formula, space group, case, functional, remark, net magnetic moment μ [μ_B/atom], expt.
Sr2UCu2S5, C2/m, +3% strain applied along the [001] axis, HSE06, -, 0.20, -
CsTiSe2, C2/c, -, PBEsol+SOC, -, 0.25, -
CrSnO2, P63/mmc, spins up-up-down-down, AM05, -, 0.00, -
SrCuMn2F8, Cmmm, constrained to the SrCuFe2F8 lattice, r2SCAN, doubtful, 0.75, -
Pb2CuWO6, C2/m, -, r2SCAN, -, 0.10, -
tetrataenite (NiFe), -, -, r2SCAN, not the ground state, 0.04, "Fe0.5Ni0.5 (alloy, Fm-3m): saturation moment per atom = 1.56 μB (single crystal, 300 K, disordered, volume magnetization)"
Bi3RuFe2O9, C2/m, -, BLYP, -, 0.59, -
Mn3NbCd8, P3m1, P = 10 GPa, PBEsol, -, 0.72, -
CoNi, Pm-3m, -, PBEsol+SOC, -, 1.14, "Co0.5Ni0.5 (alloy, Fm-3m): saturation moment per atom = 1.14 μB"
Fe5Co3, I4/mmm, -, HSE06, -, 2.55, -
GdTaO4, P2/c, -, optB88-vdW+U+SOC, -, 1.16, "GdTaO4 (C2/c): saturation moment per atom = 1.147 μB (powder, saturating magnetisation at 2 K and 9 T)"
Mn3AsCl2Br, Pm, -1% biaxial strain in the (010) plane, r2SCAN, -, 2.11, -
Mn2FeGaN, P4/mmm, -, HSE06, -, 2.01, -
RbCuMnTe2, I-4m2, -2.4% strain applied along the [001] axis, mBJ, -, 1.00, -
AgRu, P4/mmm, -, AM05, -, 0.00, -
ordered VSe1.5Te0.5, R3m, -, rVV10, -, 0.30, -